DFT results

r2SCAN+rVV10 run on Cu2ZnSiSe3S(101) slab in P1 finished: surface energy = 0.57 J/m^2
r²SCAN run on Ca3WO6 in P21/c finished: lattice contribution to the thermal conductivity at 300 K, maximized over direction (Boltzmann equation, r2SCAN functional) = 2.89 W m-1 K-1
r²SCAN run on luzonite-type In0.25Ga0.75P(331) slab in P-43m (remark: may be polar) finished: surface energy = 1.03 J/m^2
r2SCAN+U run on Na2Gd2Ti3O10 in I4/mmm finished: calculated band gap = 2.76 eV
r²SCAN run on ZnInGeAs3 in Cm finished: V/N = 24.5 Å^3/atom
r²SCAN run on BaSr2Au2(101) slab in P21/m finished: surface energy = 0.48 J/m^2
r²SCAN run on (CH7N4)2(C3H2N8) in P21 finished: heat of formation = -0.04 eV atom⁻¹
r²SCAN run on cotunnite-type CaF2 finished: ion-clamped dielectric constant (r²SCAN) = 2.33 [measured: CaF2 (Fm-3m): electronic permittivity 2.056 (at visible frequencies)]
r2SCAN, for the best-conducting or the mean polarisation run on V3P in P42/n (remark: above a zero of ε1 at 0.81 eV that is too damped to count) finished: lowest plasmon energy ħω_p (highest-conductivity or averaged polarization) = 21.76 eV
PBE0 run on Ca2Hf3O8 in C2/m (remark: without LO-TO splitting) finished: top zone-centre optical mode = 665 cm⁻¹
strained cells' levels (r2SCAN, without spin-orbit coupling) run on rhombohedral Bi2Te3, temperature: 600, bands: hse06, carriers: holes, doping: 19 finished: valence-band deformation potential = 4.1 eV
r²SCAN run on ZrIrSn in P-62m finished: V/N = 19.3 Å^3/atom [measured: volume 18.88 Å³/atom (diffraction)]